| Crystal | Symmetry | Case | expt. | Functional | Remark | Result |
|---|---|---|---|---|---|---|
| cristobalite silica (001) surface | #92 | film thickness 7.1 Å | SiO2 (amorphous): ionisation energy = 9.4 eV | GGA-PBE | - | ionization potential 8.09 eV |
| tantalum molybdenum selenide (TaMoSe4) | #164 | - | - | r²SCAN | doubtful: it includes the strain energy of another functional's geometry | ΔEf -0.83 eV/atom |
| Zr2Ag intermetallic | - | slab cut parallel to the (001) plane, ≈12 Å thick, Zr → Hf substitution at the outermost Zr sites | - | WC | - | workfunction 3.39 eV |
| TaW2 intermetallic | #69 | (001)-oriented surface, film thickness 13.5 Å | - | PET-OMat-S (machine-learned potential) | - | surface energy 3.20 J/m² |
| In5Al3P2Sb6 | #6 | N substituting for P (next to 3 Al and 1 In), 1 out of 4 | - | SevenNet-0 (machine-learned potential) | - | energy of substitution 0.91 eV |
| rock-salt lead sulfide (001) surface | - | film thickness 8.9 Å | bulk PbS (Fm-3m): band gap = 0.41 eV (direct) | HSE | - | theoretical band gap 1.43 eV |
| cadmium hafnate (11-20) surface | #161 | film thickness 11.0 Å | - | GGA-PBE | - | ionization potential 6.33 eV |
| Zr2CSn MAX phase (11-20) surface | - | film thickness 8.4 Å | - | GGA-PBE | doubtful: it includes the strain energy of another functional's geometry | surface energy 1.87 J/m² |
| GaSe | P-6m2 | sheet, 4 layers | GaSe (two tetralayers, P-6m2): band gap = 3.0 eV (few layers, film, 2 layers, 77 K, STS) | DFT-LDA | - | theoretical band gap 0.93 eV |
| Hf2Sn2S3Se5 | #8 | - | - | PET-OMat-S+D3(BJ) (machine-learned potential) | - | lowest optical phonon frequency at Γ (imaginary shown as negative) 36.91 1/cm |
| magnesium cadmium selenide (MgCd4Se5) | #160 | - | - | PBE+D3(BJ) | - | me* 0.08 m0 |
| wurtzite SnC | P63mc | (11-20) surface, 5.3 Å film, hydrogen-capped | - | PET-OMat-S (machine-learned potential) | - | E_surf with the bulk solid and H2 molecules as reference states -0.301 J/m² |
| BiSbSeTe2 | #10 | - | - | rev-vdW-DF2 | doubtful: the gap is so narrow that the bands may be crossed or inverted | theoretical minimum direct band gap 0.026 eV |
| IrPtGeSi | #31 | - | - | MACE-MPA-0 (machine-learned potential) | - | Hill-averaged shear modulus GH 73.39 GPa; aggregate Young's modulus Y (VRH) 195.2 GPa |
| MgZn7S6Se2 | P3m1 | Sb substituting for S (site 6 of 6), 5.56% Sb | - | r²SCAN | - | cell parameter a 3.896 Å; unit cell dimension c 25.61 Å; mean dopant–neighbour distance over the 4 closest atoms 2.568 Å; relative change in volume per atom 1.692 % |
| PdNi4 intermetallic | #166 | (10-11)-oriented surface, film thickness 6.6 Å | - | MACE-MPA-0 (machine-learned potential) | - | surface energy 2.20 J/m² |
| Nb2N | P-3m1 | W substituting for Nb, 1 in 18 | - | r²SCAN | - | electronic density of states near the Fermi level (within about 0.4 eV) 0.467 states/eV per atom |
| InGa2As3 | Cmc21 | (010) surface, 7.1 Å film | - | GGA-PBE | - | ionization potential 4.95 eV |
| rock-salt titanium nitride (001) surface | - | film thickness 10.4 Å | - | GGA-PBE | - | surface energy 1.30 J/m² |
| BiSbSe3 | R3m | sheet, 2 layers | - | DFT-LDA | - | electron affinity 5.38 eV |
| Ga2TeSe | #160 | two-dimensional structure, 1-layer-thick film | - | PET-MAD-S 1.6+D3(BJ) (machine-learned potential) | - | cleavage energy Ecl 0.30 J/m² |
| Lu3ScAu4Sn4 intermetallic | #215 | - | - | PET-OMAD-S (machine-learned potential) | - | ΔEf -0.81 eV/atom |
| In2CS | R3m | (11-20) surface, 3.8 Å film | - | GGA-PBE | - | surface energy 0.61 J/m² |
| Pd2Ni2AuIn5 intermetallic | #6 | Mg substituting for In (next to 1 Au, 5 In, 3 Ni and 2 Pd), dopant: Mg, 10% | - | GGA-PBE | - | electronic density of states near the Fermi level (within about 0.4 eV) 0.444 states/eV per atom |
| SnCd2Te3 | I4/mmm | (100) surface, 6.6 Å film | - | DFT-LDA | - | workfunction 4.83 eV |
| Hf4TiSnSiGeO16 | #47 | - | - | GGA-PBE | - | ΔEf -2.73 eV/atom |
| orthorhombic ZnGeN2 | Pna21 | (100) surface, 5.4 Å film | - | GGA-PBEsol | - | ionization potential 5.75 eV |
| Al4P2AsSb (11-20) surface | #160 | film thickness 10.1 Å | - | PET-OMat-S (machine-learned potential) | - | surface energy 0.62 J/m² |
| Ge3C | #186 | neutral Ge monovacancy (next to 3 C), 32 atoms per supercell | - | GGA-PBEsol | - | mean outward NN displacement Δr around the defect -0.004 Å; maximum host-atom displacement Δr_max 2.008 Å |
| fluorite-type scandium dihydride (110) surface | #225 | film thickness 6.7 Å | - | DFT-LDA | - | workfunction 2.55 eV |
| lanthanum yttrium oxide | #10 | neutral La monovacancy, 30-atom supercell, referenced to the pure elements | - | GGA-PBE | doubtful: it includes the strain energy of another functional's geometry | E_form 11.09 eV |
| C49 titanium disilicide (001) surface | #63 | film thickness 10.7 Å | TiSi2 (Fddd): work function = 3.95 eV | GGA-PBE | - | workfunction 4.41 eV |